Computed values

At the DFT-PBEsol level, KCe₂FeO₆ (R-3) (remark: doubtful: the gap is so narrow that the bands may be inverted) shows an electron effective mass of 3.21 m_e.

According to DFT (r2SCAN), CuSnSb₂ (Cmmm) (remark: without LO-TO splitting) has a highest phonon wavenumber at q = 0 (without LO–TO splitting) of 189 cm^-1.

At the DFT (r2SCAN) level, BeZnPb2As4 (I-42m) (remark: metallic, and in good metals electrons carry most of the heat; the lattice part leaves out scattering by electrons, so may be too high) shows a lowest q = 0 optical phonon frequency ν_opt (minus sign if imaginary) of 57.51 cm^-1, a lattice thermal conductivity at room temperature, averaged over x, y and z of 13.13 W/m·K, a phonon thermal conductivity perpendicular to the c-axis at room temperature of 14.17 W/m·K, a c-axis lattice thermal conductivity at room temperature of 11.04 W/m·K and a lattice thermal conductivity (κxx + κyy + κzz)/3 at room temperature with one isotope per element of 13.29 W/m·K.

At the DFT-PBEsol level, CaZrPt₂Sn (I-4m2) shows an average DOS within approximately ±0.2 eV of the Fermi level of 0.604 states/eV per atom, a G_VRH of 28.74 GPa, an aggregate Young's modulus Y (VRH) of 79.69 GPa, an elastic modulus C11 of 133.9 GPa, an elastic modulus C12 of 100.3 GPa and an elastic modulus C13 of 101.4 GPa.

According to LDA+SOC, Co₄Pt₅ (I4/mmm) has a magnetic moment per atom of 0.94 μ_B/atom.

At the DFT (r2SCAN) level, bromellite (BeO) (at a pressure of 2 GPa) shows a volume of 6.8 Å^3/atom. As measured, BeO (P63mc) at ambient pressure has a volume of 6.90 Å³/atom (diffraction).

According to DFT-PBEsol, Sc₃Mn₂Pd (P4/mmm) has a magnetic moment per atom of 0.55 μ_B/atom.

According to HISS, LuInV₂O₈ (I-4m2) has a lowest q = 0 optical phonon frequency ν_opt (minus sign if imaginary) of 60.95 cm^-1.

According to hybrid DFT (HSE06), TaRhNi2 (I-4m2) has an average DOS within approximately ±0.2 eV of the Fermi level of 0.408 states/eV per atom and an average electron speed at the Fermi level of 5.270 10⁵ m/s.

At the TASK level, NaIrS₂ (R-3m) shows a direction-averaged hole mass mh (harmonic mean) of 0.908 m_e.

According to r2SCAN+D4, Ga₂AsSb (Cm) (-1.5% [100] uniaxial strain) has a volume of 25.1 Å^3/atom.

At the DFT-PBEsol level, CaH₄Se₂Br₂ (C2/m) shows an electron effective mass of 0.77 m_e.